{"formula": "Cu", "sg": "Fm-3m", "case": "Mn substituting for Cu, 1 in 27", "xc": "DFT-PBE", "unit-cell parameter a [Å]": 3.642, "mean dopant–neighbour distance over the 12 closest atoms [Å]": 2.585, "lattice volume change on a per-atom basis [%]": 0.827}
{"formula": "ordered W0.5Mo0.5Ge0.5Si1.5", "sg": "Amm2, orthorhombic", "xc": "DFT-r2SCAN", "unit-cell parameter a [Å]": 4.576, "unit cell dimension b [Å]": 4.582, "lattice constant c [Å]": 7.907, "density [g/cm^3]": 8.747, "average distance from each atom to its closest neighbor [Å]": 2.602, "minimum distance between any two atoms [Å]": 2.575}
{"formula": "C15 NbCr2", "sg": "Fd-3m, cubic", "xc": "DFT-PBEsol", "unit-cell parameter a [Å]": 6.869, "experiment": "a = 6.99 Å (MgCu2 type)"}
{"formula": "S1 Se1 Si1", "sg": "Pban, orthorhombic", "case": "Se-site Br (Br_Se), substituted fraction x = 1/16", "xc": "PBE+D3(BJ)", "unit-cell parameter a [Å]": 5.655, "unit cell dimension b [Å]": 9.627, "lattice constant c [Å]": 11.47, "mean dopant–neighbour distance over the 2 closest atoms [Å]": 2.671, "lattice volume change on a per-atom basis [%]": 1.055}
{"formula": "ordered Zr0.5Hf0.5S1.5Se0.5", "sg": "P3m1, trigonal", "case": "Se-site As (As_Se), substituted fraction x = 1/4", "xc": "PBE+D3(BJ)", "unit-cell parameter a [Å]": 3.621, "lattice constant c [Å]": 11.87, "mean dopant–neighbour distance over the 3 closest atoms [Å]": 2.739, "lattice volume change on a per-atom basis [%]": -0.703}
{"formula": "Bi1 Cl1 O1", "case": "2D slab", "xc": "DFT-PBEsol", "unit-cell parameter a [Å]": 3.842, "average distance from each atom to its closest neighbor [Å]": 2.550, "vertical distance between the top and bottom atoms [Å]": 5.279, "Bi–neighbour distance averaged over the 4 closest atoms [Å]": 2.305}
{"formula": "Ni1 O1 S1", "sg": "R3m, rhombohedral", "xc": "rev-vdW-DF2", "unit-cell parameter a [Å]": 3.071, "density [g/cm^3]": 4.463, "average distance from each atom to its closest neighbor [Å]": 2.053, "average interlayer distance d [Å]": 4.864}
{"formula": "LiCu3I4", "sg": "P-43m", "case": "Te substituting for I, 1 in 16", "xc": "DFT-PBEsol", "unit-cell parameter a [Å]": 6.020, "mean dopant–neighbour distance over the 4 closest atoms [Å]": 2.515, "lattice volume change on a per-atom basis [%]": -0.286}
{"formula": "In2Ga2As3Sb", "sg": "Amm2", "xc": "DFT (LDA)", "unit-cell parameter a [Å]": 4.176, "unit cell dimension b [Å]": 8.403, "lattice constant c [Å]": 11.93, "density [g/cm^3]": 5.675, "average distance from each atom to its closest neighbor [Å]": 2.521, "Ga–neighbour distance averaged over the 4 closest atoms [Å]": 2.507}
{"formula": "PdSe2", "sg": "Pa-3", "xc": "DFT-PBE", "unit-cell parameter a [Å]": 6.268, "density [g/cm^3]": 7.129, "average distance from each atom to its closest neighbor [Å]": 2.502, "minimum distance between any two atoms [Å]": 2.439, "experiment": "PdSe2 (distorted pyrite-type orthorhombic, Pbca): density = 6.77 g/cm³"}
{"formula": "Mg2 Sb2 Sr1", "sg": "P-3m1, trigonal", "case": "Mg-site Ag (Ag_Mg), substituted fraction x = 1/12", "xc": "DFT-r2SCAN", "unit-cell parameter a [Å]": 4.710, "lattice constant c [Å]": 7.864, "mean dopant–neighbour distance over the 4 closest atoms [Å]": 2.893, "lattice volume change on a per-atom basis [%]": -0.639}
{"formula": "GaAlAs2", "sg": "Cm", "case": "Bi substituting for As (site 4 of 4), under -0.8% of biaxial strain in the (100) plane ({0001} on the underlying hexagonal axes), 1 in 16", "xc": "DFT-PBEsol", "unit-cell parameter a [Å]": 15.04, "unit cell dimension b [Å]": 3.983, "lattice constant c [Å]": 6.884, "mean dopant–neighbour distance over the 4 closest atoms [Å]": 2.619, "lattice volume change on a per-atom basis [%]": 0.996}
{"formula": "C5 Hf6", "sg": "C2/m, monoclinic", "xc": "DFT-PBEsol", "unit-cell parameter a [Å]": 5.646, "unit cell dimension b [Å]": 9.759, "lattice constant c [Å]": 5.649, "β (conventional cell) [deg]": 109.5}
{"formula": "Cd1 O7 Si2 Sn1", "sg": "C2, monoclinic", "xc": "DFT-PBEsol", "unit-cell parameter a [Å]": 6.775, "unit cell dimension b [Å]": 8.538, "lattice constant c [Å]": 4.680}
{"formula": "Al6 Ga1 N7", "sg": "R3m, rhombohedral", "case": "Al-site Si (Si_Al) (site 4 of 6), 4.17% Si substitution", "xc": "DFT-r2SCAN", "unit-cell parameter a [Å]": 3.099, "lattice constant c [Å]": 53.10, "mean dopant–neighbour distance over the 4 closest atoms [Å]": 1.793, "lattice volume change on a per-atom basis [%]": -0.409}
{"formula": "Al2CO", "sg": "P-6m2", "xc": "DFT-PBEsol", "unit-cell parameter a [Å]": 3.461, "lattice constant c [Å]": 4.076}
{"formula": "NaReO4", "sg": "I41/a", "case": "N substituting for O, 6.25% N", "xc": "DFT-r2SCAN", "unit-cell parameter a [Å]": 5.337, "lattice constant c [Å]": 11.67, "mean distance between the dopant and the closest atom [Å]": 1.791, "lattice volume change on a per-atom basis [%]": 0.474}
{"formula": "ordered Si0.75Ge0.25", "sg": "P-4m2, tetragonal", "xc": "DFT-r2SCAN", "unit-cell parameter a [Å]": 3.882, "lattice constant c [Å]": 5.490}
{"formula": "ScAlO3", "sg": "R32", "case": "N substituting for O (next to 2 Al and 2 Sc), 1 in 24", "xc": "DFT-PBE", "unit-cell parameter a [Å]": 5.108, "lattice constant c [Å]": 13.74, "mean dopant–neighbour distance over the 4 closest atoms [Å]": 2.048, "lattice volume change on a per-atom basis [%]": 0.583}
{"formula": "γ-Ni", "xc": "DFT-PBEsol", "unit-cell parameter a [Å]": 3.462, "density [g/cm^3]": 9.399, "average distance from each atom to its closest neighbor [Å]": 2.448, "Ni–neighbour distance averaged over the 12 closest atoms [Å]": 2.448, "experiment": "a = 3.524 Å (powder, standard reference value, from (222) reflection, X-ray diffraction), density = 8.91 g/cm³ (300 K, bulk)"}
{"formula": "cuprite Cu2O", "case": "O-site N (N_O), substituted fraction x = 1/8", "xc": "DFT-PBEsol", "unit-cell parameter a [Å]": 4.245, "mean dopant–neighbour distance over the 4 closest atoms [Å]": 1.800, "lattice volume change on a per-atom basis [%]": -0.502}
{"formula": "Al1 Cu1", "sg": "P4/mmm, tetragonal", "xc": "DFT-PBEsol", "unit-cell parameter a [Å]": 2.792, "lattice constant c [Å]": 3.355, "density [g/cm^3]": 5.748, "average distance from each atom to its closest neighbor [Å]": 2.591, "minimum distance between any two atoms [Å]": 2.591, "experiment": "Al1 Cu1 (body-centered orthorhombic): density = 5.13 g/cm³"}
{"formula": "Y2C electride", "sg": "R-3m, rhombohedral", "xc": "DFT-PBE", "unit-cell parameter a [Å]": 3.600, "lattice constant c [Å]": 18.37, "density [g/cm^3]": 4.585, "average distance from each atom to its closest neighbor [Å]": 2.476, "minimum distance between any two atoms [Å]": 2.476, "experiment": "a = 3.616, c = 17.965 Å"}
{"formula": "ordered CuIn0.5Al0.5O2", "sg": "P-1, triclinic", "case": "Al-site Pb (Pb_Al), substituted fraction x = 1/4", "xc": "DFT-PBE", "unit-cell parameter a [Å]": 3.225, "unit cell dimension b [Å]": 5.595, "lattice constant c [Å]": 6.077, "mean dopant–neighbour distance over the 6 closest atoms [Å]": 2.442, "lattice volume change on a per-atom basis [%]": 6.559}